Calculated properties

Calculations on hexagonal diamond Si in P63/mmc (-3% biaxial strain in the (10-10) plane) with DFT (PBEsol) yield a V/N of 19.2 Å³ per atom. When unstrained Si (Fd-3m) is measured, the volume is 20.02 Å³/atom (300 K, diffraction).
With PET-OMat-S (machine-learned potential), we obtain for HfThCl8 in I-4m2 a V/N of 25.9 Å³ per atom.
With DFT-LDA, we obtain for BeZnTeSe in P1 a V/N of 21.4 Å³ per atom.
Calculations on Al4AsBi3 in R3m with SevenNet-l3i5 (machine-learned potential) yield a V/N of 31.0 Å³ per atom.